DFT results

DFT-PBEsol predicts that ordered Sn0.375Si0.125Ge0.5 (No. 8) (under uniaxial strain of -2.25% in the [010] direction, other dimensions fixed) has a calculated Eg of 0.0 eV.

RPBE gives Co2PtNi (P4/mmm) a calculated Eg of 0.0 eV.

SCAN gives Si2GeSb4 (No. 11) a calculated Eg of 0.0 eV.

HSE03 gives ordered CdS0.5Se0.5 (No. 156) a calculated Eg of 1.6 eV.

SCAN predicts that Ni3PdGe4 (No. 6) (-2.4% [100] uniaxial strain) has a calculated Eg of 0.0 eV.

Measurements on unstrained InSb (sphalerite, F-43m) find a band gap of 0.17 eV (300 K, direct). PBEsol0 gives wurtzite indium(III) antimonide ((0001) plane strained biaxially by -0.8%) a calculated Eg of 0.6 eV.

HSE06@PBE predicts that Ta2LiRbO6 (No. 123) has a calculated Eg of 4.0 eV.

hybrid DFT (HSE06) predicts that a sheet of GaAgSSe has a calculated Eg of 0.0 eV.

DFT (LDA) gives a sheet of TiW2S5Se a calculated Eg of 0.2 eV.

revPBE gives MnCrP2 (No. 164) a calculated Eg of 0.0 eV.

Experimentally, WSSe (P3m1) has an optical gap of 1.89 eV (film, 1 layer, 4 K, reflectance contrast and photoluminescence). HSE06@PBE predicts that WSSe (No. 156) ((0001) plane strained biaxially by +2.4%) has a calculated Eg of 0.8 eV.

DFT-PBE predicts that Pb2ZrHfO6 (R3m) has a calculated Eg of 3.1 eV.

DFT (r2SCAN) predicts that potassium tetrafluoroargentate(II) (K2AgF4) (No. 139) ((110) plane strained biaxially by +1.5%) has a calculated Eg of 0.0 eV.

DFT-PBEsol gives cubic perovskite MoCaO3 (same cell size and shape as SrMoO3) a calculated Eg of 0.0 eV.

DFT-PBEsol gives VZrN2 (No. 166) (at 2 gigapascals) a calculated Eg of 0.0 eV.

HSE06@PBE gives ZnHgPb6S8 (No. 10) a calculated Eg of 1.5 eV.